## ZnSnSeTe (space group P6<sub>3</sub>mc)
rVV10 results
average volume per atom: 31 Å³/atom

## In<sub>2</sub>Sc<sub>6</sub>N (space group Fm-3m), point defect Kr<sub>i</sub>[0], supercell of 36 atoms
BEEF-vdW results
mean density of states in a window of roughly ±0.4 eV centred on E<sub>F</sub>: 0.841 states/eV per atom

## AuBaSbSe<sub>3</sub> (space group P2<sub>1</sub>/m), point defect Mg<sub>Sb</sub>, 1 of 4 replaced
rMS-RPBEl results
mean density of states in a window of roughly ±0.4 eV centred on E<sub>F</sub>: 0.058 states/eV per atom

## PdYBC, thin film exposing the (100) face, approximately 9 Å thick, indexed in the ordered unit cell, with Pt on the outermost Pd sites
rev-vdW-DF2 results
work function: 4.2 eV

## NbTi<sub>2</sub>CrN<sub>4</sub> (space group P2/m), point defect Mo<sub>Nb</sub>, 1 of 4 replaced
r²SCAN results
mean density of states in a window of roughly ±0.4 eV centred on E<sub>F</sub>: 0.424 states/eV per atom
spin polarization near E<sub>F</sub>: 3.11 %
M<sub>tot</sub> per cell: 9.327 μB
max. atomic spin moment m<sub>s</sub>: 2.337 μB

## (11-20)-oriented Ti<sub>5</sub>Mg surface (space group P-6m2), 4.4 Å thick layer
GGA-PBEsol results
mean density of states in a window of roughly ±0.2 eV centred on E<sub>F</sub>: 1.686 states/eV per atom

## La2BiS (space group R-3m), (10-10) surface, 7.6 Å film
SOGGA results
computed E<sub>gap</sub>: 0.0 eV

## Ni2AgSi, (110) film, about 8 Å thick (on the ordered crystal's own axes)
optB86b-vdW results
work function: 4.7 eV

## SnHgLi<sub>2</sub>Te<sub>4</sub> (space group I-42m), point defect Cd<sub>Hg</sub>, 1 of 4 replaced
r²SCAN results
computed max. energy gap near E<sub>F</sub>: 0.899 eV
computed HOMO-LUMO gap: 0.899 eV

## (111)-oriented uranium trialuminide surface (space group Pm-3m), 4.9 Å thick layer
r²SCAN results
remark: not the ground state
surface energy: 1.5 J/m2

## AgBi3S5 (space group C2/m)
HSE results
computed max. energy gap near E<sub>F</sub>: 1.148 eV
computed HOMO-LUMO gap: 1.148 eV
measured: band gap 0.6 eV (polycrystal, 295 K, diffuse reflectance absorption edge)

## CuCo<sub>5</sub> (space group Pmn2<sub>1</sub>)
r²SCAN results
mean density of states in a window of roughly ±0.4 eV centred on E<sub>F</sub>: 0.741 states/eV per atom
spin polarization near E<sub>F</sub>: -63.73 %
max. atomic spin moment m<sub>s</sub>: 1.908 μB

## BiCd<sub>2</sub>AcO<sub>6</sub> (space group R3), point defect Ga<sub>Cd</sub> (site 2 of 2), 1 of 6 replaced
r²SCAN results
energy of substitution: -1.8 eV

## Pt<sub>2</sub>ScSi<sub>2</sub> (space group P4/nmm), point defect Sb<sub>Si</sub> (4-fold site), 1 of 16 replaced
r²SCAN results
energy of substitution: 1.6 eV

## Nb2VGa3F18 (space group P-1)
GGA-PBEsol results
remark: doubtful: the cell and its end members may not have kept one structure
ΔH<sub>mix</sub> relative to NbGaF<sub>6</sub> (R-3) and VGaF<sub>6</sub> (R-3): 82.48 meV atom⁻¹

## (101)-oriented Hf<sub>2</sub>Ge surface (space group I4/mcm), 6.1 Å thick layer
r²SCAN results
surface energy: 2.2 J/m2

## Sc6Ga2O (space group Fm-3m), neutral O vacancy, 36-atom cell, from the pure elements
r²SCAN+D3(BJ) results
formation enthalpy: 6.7 eV

## AlZr<sub>3</sub>N (space group Cmcm), point defect Ti<sub>Zr</sub> (14-fold site), 1 of 18 replaced
r²SCAN+SOC results
remark: doubtful: it includes the strain energy of another functional's geometry
energy of substitution: 0.4 eV

## (10-10)-oriented InAu<sub>2</sub>La<sub>3</sub>Mg<sub>3</sub> surface (space group P-62m), 19.6 Å thick layer
r²SCAN+SOC results
work function: 2.8 eV

## (010)-oriented ordered Si<sub>0.5</sub>Ge<sub>0.25</sub>Sn<sub>0.25</sub> surface (space group Fmm2), 14.5-Å-thick slab passivated with hydrogen
HISS results
EA: 3.6 eV

## Al<sub>6</sub>GaAs<sub>7</sub> (space group I-4m2), point defect Al<sub>As</sub>[0] (site 1 of 4), 28-site supercell, all Δμ = 0 relative to the elemental phases
PET-OMat-S (machine-learned potential) results
formation enthalpy: 2.8 eV

## Ca2Pt3InAl4 (space group P-4m2), Y substituting for Ca, 12.5% Y
MGGAC results
mean density of states in a window of roughly ±0.4 eV centred on E<sub>F</sub>: 0.448 states/eV per atom

## (100)-oriented BiAu<sub>2</sub>BaSb surface (space group P4/nmm), 7.4 Å thick layer
DFT-LDA results
mean density of states in a window of roughly ±0.2 eV centred on E<sub>F</sub>: 0.397 states/eV per atom

## ilmenite zinc tin trioxide, point defect Zr<sub>Zn</sub>, 1 of 8 replaced
r²SCAN+rVV10 results
energy of substitution: -3.2 eV

## (10-10)-oriented In<sub>2</sub>Mg surface (space group P-62m), 14.5 Å thick layer
GGA-PBEsol results
computed E<sub>gap</sub>: 0.0 eV

## (11-20)-oriented CuPt<sub>2</sub>Co<sub>4</sub> surface (space group R-3m), 3.9 Å thick layer
PBEsol+DMFT results
largest lasting magnetic moment of any d shell in the paramagnetic regime: 1.620 μB
maximum instantaneous local moment of a d shell: 1.884 μB
quasiparticle mass enhancement: 4.120

## NpS (space group Fm-3m), (001) surface, 10.8 Å film
GGA-PBEsol results
mean NN distance: 2.664 Å
height difference between the highest and lowest nuclei in the film: 8.470 Å
minimum interatomic distance: 2.625 Å

## CoTiSr<sub>4</sub>O<sub>8</sub> (space group Cmmm), point defect V<sub>Sr</sub>[0] (site 2 of 2), supercell of 28 atoms
HSE results
computed HOMO-LUMO gap: 1.614 eV
M<sub>tot</sub> per cell: 4 μB
max. atomic spin moment m<sub>s</sub>: 1.686 μB

## Pd<sub>6</sub>Ba<sub>2</sub>BAs (space group R-3m), point defect F<sub>B</sub>, 1 of 4 replaced
GGA-PBEsol results
energy of substitution: -1.5 eV

## GaAgMg<sub>6</sub> (space group Fmmm)
DFT-LDA results
mean density of states in a window of roughly ±0.4 eV centred on E<sub>F</sub>: 0.381 states/eV per atom

## AgNbO3 (space group P21/c)
r²SCANh results
computed E<sub>gap</sub>: 2.8 eV
measured: AgNbO3 (Pbcm): band gap 2.8 eV (polycrystal, UV-vis absorption)

## ordered Mg<sub>0.4</sub>Cd<sub>0.6</sub>Se<sub>0.4</sub>Te<sub>0.6</sub> (space group Cm)
r²SCAN results
unit-cell edge length a: 14.85 Å
b lattice parameter: 4.481 Å
unit-cell parameter c: 10.95 Å